| formula | symmetry | case | method | remark | result | experiment |
|---|---|---|---|---|---|---|
| SnSiO4 | Cmmm | - | DFT (LDA) | - | calculated minimum direct band gap 2.395 eV | - |
| tetragonal MgLa2O4 | I4/mmm | +0.8% (001) biaxial strain | PET-OMat-S+D3(BJ) (machine-learned potential) | - | cell volume per atom 13.6 Å3/atom | - |
| hexagonal ordered W0.5Mo0.5Te2 | P-6m2 | P = 4.5 GPa | HSE06@PBE | - | calculated minimum direct band gap 1.395 eV | - |
| PtAu | R-3m | - | DFT-PBE | - | D(E) averaged from about 0.2 eV below to about 0.2 eV above E_F 0.603 states/eV per atom; mean carrier speed at the Fermi energy 6.215 10⁵ m/s; Voigt–Reuss–Hill shear modulus 45.03 GPa; E_Hill 125.2 GPa; elastic tensor component C11 284.2 GPa; elastic tensor component C12 150.3 GPa | - |
| monoclinic Cd3HgZn2S6 | Cm | +1.2% strain applied along the [100] axis | RPBE | - | electron effective mass 0.15 m0 | - |
| orthorhombic CrFeAl12 | Amm2 | - | DFT-PBE | - | maximum spin magnetic moment on a single atom 0.000 μB | - |
| ScAlSb2 | R3m | - | DFT-PBE | - | cell volume per atom 32.9 Å3/atom | - |
| monoclinic InGaAl4N6 | Cm | +1.6% (100) biaxial strain | r2SCAN+rVV10 | - | electron effective mass 0.26 m0 | - |
| cubic tungsten(VI) oxide (WO3) | Pm-3m | - | MACE-MPA-0 (machine-learned potential) | - | compression modulus 208 GPa | WO3 (P21/c): bulk modulus 27 GPa |
| orthorhombic ordered Mg0.25Cd0.75S0.5Se0.5 | Amm2 | +2.4% (010) biaxial strain | DFT (r2SCAN) | - | hole conductivity effective mass (directional harmonic mean) 0.376 m0 | - |
| cubic CaMgPt6O8 | Pm-3 | - | LAK | - | D(E) averaged from about 0.4 eV below to about 0.4 eV above E_F 0.174 states/eV per atom | - |
| orthorhombic Hf2VCN2 | Immm | -1.2% (001) biaxial strain | PET-MAD-S 1.6 (machine-learned potential) | - | strain energy per atom 5.063 meV/atom; average of the two in-plane principal stresses (tension taken as positive) -6.338 GPa | - |
| B20 nickel monosilicide | P213 | -1.5% strain applied along the [110] axis | AM05 | - | D(E) averaged from about 0.2 eV below to about 0.2 eV above E_F 0.321 states/eV per atom; strain energy per atom 1.413 meV/atom; tension-positive uniaxial stress -2.562 GPa | - |
| trigonal SnGe2S3 | P3m1 | - | SevenNet-l3i5 (machine-learned potential) | doubtful: it relaxed to a cell whose proportions differ from the given one's by over 8% | elastic tensor component C44 17.31 GPa; Poisson's ratio (Voigt–Reuss–Hill average) 0.314; longitudinal sound velocity v_l (polycrystalline) 3.028 km/s; v_t (polycrystal) 1.578 km/s; Θ_D (elastic) 183.6 K | - |
| GeBiInTe4 | - | nanosheet, strained +1% along both in-plane axes | DFT (LDA) | doubtful | conduction band minimum below the vacuum level 4.83 eV | - |
| TiGeSi | C2/c | - | DFT-PBEsol | - | calculated bandgap energy 0.00 eV | - |
| monoclinic MnZnS2 | Cm | +0.5% (001) biaxial strain | r2SCAN+rVV10 | - | magnetization M 0.00 Bohr magnetons per atom | - |
| tetragonal ordered Mg0.5Zn0.5O | P4/mmm | - | LDA (VWN) | - | electron effective mass 0.25 m0 | - |
| PdTaNbSe6 | Cm | +1.5% biaxial strain in the (001) plane | DFT (LDA) | - | D(E) averaged from about 0.2 eV below to about 0.2 eV above E_F 0.166 states/eV per atom | - |
| PbSi4Ge5 | R3m | - | PET-OMat-S (machine-learned potential) | - | cell volume per atom 23.9 Å3/atom | - |
| ZrS2 | - | sheet, +0.75% uniaxial strain along a shortest lattice vector | GFN1-xTB (tight binding) | without LO-TO splitting | ω_max(Γ) 281 cm-1 | - |
| WP | F-43m | at 10 GPa | WC | doubtful: it includes the strain energy of another functional's geometry | H − H(WC-type) 1399 meV/atom | - |
| rhombohedral In6WO12 | R-3 | +3% (0001) biaxial strain | PET-OMat-S+D3(BJ) (machine-learned potential) | - | cell volume per atom 13.1 Å3/atom | unstrained In6WO12 (R-3): volume 12.19 Å³/atom (diffraction) |
| Ca3GeS | Pnma | - | MACE-MPA-0 (machine-learned potential) | - | E_form -1.13 eV atom⁻¹ | - |
| monoclinic SnSi2O6 | C2 | P = 3 GPa | DFT-PBE | - | cell volume per atom 13.6 Å3/atom | - |
| W3Ge2Si4 | Fmm2 | +1.6% biaxial strain in the (010) plane, other dimensions held | TPSS | doubtful | D(E) averaged from about 0.2 eV below to about 0.2 eV above E_F 0.139 states/eV per atom | - |
| trigonal TiSi2C3 | P3m1 | - | r2SCAN+rVV10 | - | density 3.650 g/cm3; average nearest-neighbor distance ⟨d_NN⟩ 1.828 Å; lattice parameter along the a axis 2.856 Å; cell parameter along the c axis 9.025 Å; mean distance between the Ti site and its first-shell neighbors 2.118 Å | - |
| orthorhombic PbMg2SeTe2 | Imm2 | +2% strain applied along the [010] axis | DFT-PBE | - | calculated minimum direct band gap 1.689 eV | - |
| orthorhombic MnSnH3 | Cmcm | - | WC | - | D(E) averaged from about 0.2 eV below to about 0.2 eV above E_F 0.249 states/eV per atom | - |
| trigonal FeNiSbBr | P3m1 | cell parameters taken from FeNiAsBr | DFT (LDA) | - | D(E) averaged from about 0.2 eV below to about 0.2 eV above E_F 1.085 states/eV per atom; mean carrier speed at the Fermi energy 1.830 10⁵ m/s; spin polarization around the Fermi energy -51.03 %; maximum spin magnetic moment on a single atom 2.043 μB | - |
| orthorhombic Fe2Ga | Cmmm | P = 6 GPa | MACE-MPA-0 (machine-learned potential) | - | cell volume per atom 12.5 Å3/atom | - |
| příbramite (copper antimony diselenide) | - | - | DFT (r2SCAN) | - | cell volume per atom 24.0 Å3/atom | - |